[MS-PBEl] Sc2Ni3MnGe4 (scandium nickel manganese germanide) [P-4m2, #115], lattice parameters set to Y2Ni3MnGe4 values: mean density of states in a window of roughly ±0.2 eV centred on EF = 0.523 states/eV per atom, spin polarization near EF = 3.07 %, maximum spin magnetic moment on a single atom = 3.396 Bohr magnetons
[DFT (PBEsol)] Nd2NiO4 [I4/mmm]: mean density of states in a window of roughly ±0.2 eV centred on EF = 1.875 states/eV per atom, spin polarization near EF = 90.86 %, maximum spin magnetic moment on a single atom = 2.701 Bohr magnetons; vs expt.: Nd2NiO4 (P42/ncm): ordered moment = 3.2 μB (for Nd, at 1.5 K, by neutron diffraction, on a polycrystal)
[DFT (r2SCAN)] intermetallic NbRu5RhAl5 [I-4m2, #119]: theoretical density = 8.460 g/cm^3, ⟨dNN⟩ = 2.595 Å, lattice parameter a = 4.263 Å, unit cell dimension c = 18.06 Å, average distance from the Rh site to its 14 nearest neighbors = 2.766 Å
[PET-OMat-S (machine-learned potential)] intermetallic FeRh2Al [P4/mmm, #123]: V/N = 13.5 Å³/atom